DFT results

Compound  Space group  System  Functional  Remark  Result  measured
cubic Ag2O  -  at 2 GPa  r²SCAN  -  lattice constant a 4.718 Å; density 7.327 g/cm³; mean distance to the nearest neighbour 2.043 Å; mean distance from the Ag site to its 2 nearest neighbours 2.043 Å  Ag2O (cubic, Pn-3m) at ambient pressure: density 7.14 g/cm³ (289.65 K); Ag2O (cuprite, Pn-3m) at ambient pressure: a = 4.72 Å
Sn7Ge2Si7  P3m1  -  r²SCAN  -  lattice constant a 4.192 Å; lattice constant c 27.84 Å; density 4.596 g/cm³; mean distance to the nearest neighbour 2.529 Å; shortest distance from Si to its first shell of neighbours 2.344 Å; longest distance from Si to its first shell of neighbours 2.627 Å  -
NbTaS5  No. 38  at 6 GPa  r²SCAN  -  density of states within about 0.2 eV of the Fermi level 0.512 states/eV per atom  -
hexagonal HfB2  -  +0.8% uniaxial strain along [0001]  MACE-MPA-0 (machine-learned potential)  -  volume 10 Å³/atom  unstrained HfB2 (P6/mmm): volume 9.90 Å³/atom (diffraction)
AlGa3In2Sb6  No. 8  -  PET-MAD-S 1.6 (machine-learned potential)  -  shear modulus (Hill average) 25.79 GPa; Young's modulus (Hill average) 65.26 GPa  -
ordered InGa0.5Al0.5Se3  -  two-dimensional crystal, +3% biaxial strain in its plane  HSE06  -  electron affinity 4.2 eV  -
Al2CoNi  No. 160  -  EAM (force field)  doubtful: it relaxed to a cell whose proportions differ from the given one's by over 8%  volume 14 Å³/atom  -
rhombohedral perovskite AlLaO3  -  +1% biaxial strain in the (11-20) plane  LDA  -  hole mass (harmonic mean over directions) 1.383 m_e; energy relative to the unstrained cell 2.142 meV/atom; mean in-plane stress, positive in tension 3.766 GPa  -
VNbTiN3  No. 44  +1.12% shear strain between [100] and [001]  PET-OMat-S (machine-learned potential)  -  energy relative to the unstrained cell 0.736 meV/atom; shear stress 2.059 GPa  -
YLuAl2O6  I-42m  -  AM05  -  electron effective mass 0.71 m_e  -
GaY3N4  No. 156  at 8 GPa  PET-OMat-S (machine-learned potential)  doubtful  volume 15 Å³/atom  -
alpha-Bi2SeO5  -  +0.8% biaxial strain in the (001) plane  PBE+D3(BJ)  -  energy relative to the unstrained cell 0.499 meV/atom; mean in-plane stress, positive in tension 0.618 GPa  -
TiRuSr2O6  No. 123  at 8 GPa  GGA-PBE  -  density of states within about 0.2 eV of the Fermi level 0.331 states/eV per atom  -
SiTe2  -  sheet  WC  -  density of states within about 0.2 eV of the Fermi level 0.432 states/eV per atom  -
ordered Ga1.5Al0.5O3  No. 8  -0.5% biaxial strain in the (010) plane  GGA-PBEsol  -  computed band gap 2.7 eV  Ga1.5Al0.5O3 (alloy, monoclinic beta, C2/m): band gap 5.15 eV (film, XPS energy loss onset)
ordered Sn0.2Si0.8C  No. 156  -1.2% biaxial strain in the (0001) plane  GGA-PBEsol  -  computed smallest direct gap 2.215 eV  -
ordered TiW0.5Mo0.5Si2  No. 25  -  GGA-PBE  -  density of states within about 0.2 eV of the Fermi level 0.424 states/eV per atom  -
orthorhombic perovskite HfCaO3  -  -  PW91  -  computed smallest direct gap 4.752 eV  -
GaSc2N3  No. 164  -  GW (G₀W₀@PBE)  -  computed band gap 1.8 eV  -
Ti2N2O  No. 139  -  GGA-PBEsol  -  formation energy -2.1 eV/atom  -
Ru4Ir3  P3m1  at 6 GPa  PET-OMAD-S (machine-learned potential)  -  volume 13 Å³/atom  -
Nb2BiGe2Sb  No. 99  +1.6% biaxial strain in the (100) plane, other dimensions held  GGA-PBEsol  -  mean distance to the nearest neighbour 2.778 Å; shortest distance from Ge to its first shell of neighbours 2.664 Å; longest distance from Ge to its first shell of neighbours 2.773 Å  -
ordered Sn0.5Si0.5O2  No. 5  -0.8% uniaxial strain along [010]  GGA-PBEsol  -  volume 18 Å³/atom  -
Cu2NiPt  No. 12  -  PET-OMat-S (machine-learned potential)  -  lowest optical phonon at the zone centre (negative if imaginary) 105.6 cm⁻¹  -
Pb3Sn9O16  No. 21  -  GGA-PBEsol  doubtful: the gap is so narrow that the bands may be inverted  hole mass (harmonic mean over directions) 0.860 m_e  -
Na2PO8I  No. 143  -  LDA  doubtful: it includes the strain energy of another functional's geometry  formation energy -1.1 eV/atom  -
ZnCd2Se3  No. 119  -  GGA-PBE  -  formation energy -0.6 eV/atom  -
AlCuNb2  No. 47  -  GGA-PBEsol  -  density of states within about 0.2 eV of the Fermi level 0.654 states/eV per atom; mean Fermi velocity 3.915 10⁵ m/s  -
Pt9FeMn2  No. 123  -  SevenNet-0 (machine-learned potential)  -  elastic constant C44 57.42 GPa  -
tetrataenite (FeNi)  -  at 3 GPa  GGA-PBEsol  -  lowest optical phonon at the zone centre (negative if imaginary) 217.5 cm⁻¹  -
GaIn2AsSb2  No. 156  at 1.5 GPa  GGA-PBE  -  computed band gap 0.0 eV  -
ordered Ge0.375Si0.625  No. 25  +4.5% biaxial strain in the (001) plane  SevenNet-0 (machine-learned potential)  -  lowest optical phonon at the zone centre (negative if imaginary) 93.13 cm⁻¹  -